Calculated properties

With SevenNet-0 (machine-learned potential), we obtain for Ti3Ir2Pd in P4/mmm (remark: without LO-TO splitting) a highest-frequency Γ mode without LO–TO splitting of 245 1/cm.
Calculations on ScTaMo4 in F-43m with GGA-PBEsol (remark: without LO-TO splitting) yield a highest-frequency Γ mode without LO–TO splitting of 354 1/cm.
With CHGNet 0.3.0 (machine-learned potential), we obtain for ZnO in F-43m (-2.4% uniaxial strain along [110], other dimensions held) (remark: without LO-TO splitting) a highest-frequency Γ mode without LO–TO splitting of 359 1/cm. In the lab, unstrained ZnO (P63mc) shows a highest zone-centre phonon of 551.7 cm⁻¹ (single crystal, 10 K, inelastic neutron scattering).
With GGA-PBEsol, we obtain for NiAs-type AlAs (remark: without LO-TO splitting) a highest-frequency Γ mode without LO–TO splitting of 384 1/cm. Measurements on AlAs (zinc blende, F-43m) find a highest zone-centre phonon of 363 cm⁻¹ (Raman).
With GGA-PBEsol, we obtain for TiAgZn2 in Fm-3m (constrained to the ZrAgZn2 lattice) (remark: without LO-TO splitting) a highest-frequency Γ mode without LO–TO splitting of 205 1/cm.
With r²SCAN, we obtain for CuBC4N4 in P-43m ((001) biaxial strain, ε = -0.8%) (remark: without LO-TO splitting) a highest-frequency Γ mode without LO–TO splitting of 2316 1/cm.
Calculations on Sc2AsTe in P6_3/mmc ((0001) biaxial strain, ε = -1%) with GGA-PBEsol (remark: without LO-TO splitting) yield a highest-frequency Γ mode without LO–TO splitting of 269 1/cm.
With rVV10, we obtain for Sb4S5 in P2_1 (at p = 1 GPa) (remark: without LO-TO splitting) a highest-frequency Γ mode without LO–TO splitting of 325 1/cm.
Calculations on ZnAl3 in Cmmm with MACE-MPA-0 (machine-learned potential) (remark: without LO-TO splitting) yield a highest-frequency Γ mode without LO–TO splitting of 276 1/cm.
Calculations on CoAu2In2 in P3m1 with HSE (remark: doubtful; without LO-TO splitting) yield a highest-frequency Γ mode without LO–TO splitting of 185 1/cm.
With r²SCAN, we obtain for BaPdZn2Ga in Imm2 (at p = 2 GPa) (remark: without LO-TO splitting) a highest-frequency Γ mode without LO–TO splitting of 199 1/cm.
With HSE, we obtain for Rb2HfCl2I4 in C2/m (remark: without LO-TO splitting) a highest-frequency Γ mode without LO–TO splitting of 288 1/cm.
With GGA-PBEsol, we obtain for Cu2HgPbSe4 in I-42m (remark: without LO-TO splitting) a highest-frequency Γ mode without LO–TO splitting of 197 1/cm.
Calculations on Pd3Si2 in R-3m with GGA-PBEsol (remark: without LO-TO splitting) yield a highest-frequency Γ mode without LO–TO splitting of 390 1/cm.
Calculations on ordered SnS0.2Se0.8 in I4/mmm with GGA-PBEsol (remark: without LO-TO splitting) yield a highest-frequency Γ mode without LO–TO splitting of 173 1/cm.
Calculations on LuSb2O4Cl in P4/mmm ((100) biaxial strain, ε = +1.6%) with r2SCAN+D3(BJ) (remark: without LO-TO splitting) yield a highest-frequency Γ mode without LO–TO splitting of 575 1/cm.
With HSE, we obtain for Ag6AsPS8 in Pm (remark: without LO-TO splitting) a highest-frequency Γ mode without LO–TO splitting of 532 1/cm.
Calculations on NbTaAl2 in Cmmm with PET-OMAD-S (machine-learned potential) (remark: without LO-TO splitting) yield a highest-frequency Γ mode without LO–TO splitting of 333 1/cm.
Calculations on Rh2PtNiAl4 in R-3m (+3% [1-100]/[0001] shear strain) with r²SCAN (remark: without LO-TO splitting) yield a highest-frequency Γ mode without LO–TO splitting of 344 1/cm.
Calculations on TaWIr10 in C2/m with SevenNet-0 (machine-learned potential) (remark: without LO-TO splitting) yield a highest-frequency Γ mode without LO–TO splitting of 166 1/cm.
Calculations on MgZnPb2Br8 in C2/m with rVV10 (remark: without LO-TO splitting) yield a highest-frequency Γ mode without LO–TO splitting of 210 1/cm.
With GGA-PBEsol, we obtain for NaLiSc2Se4 in I-4 (remark: without LO-TO splitting) a highest-frequency Γ mode without LO–TO splitting of 289 1/cm.
Calculations on AlIn3NP3 in Cm (+3.6% [100]/[010] shear strain) with PET-MAD-S 1.6 (machine-learned potential) (remark: without LO-TO splitting) yield a highest-frequency Γ mode without LO–TO splitting of 644 1/cm.
With PET-OMat-S (machine-learned potential), we obtain for Sc4Al3N7 in R3m (remark: without LO-TO splitting) a highest-frequency Γ mode without LO–TO splitting of 709 1/cm.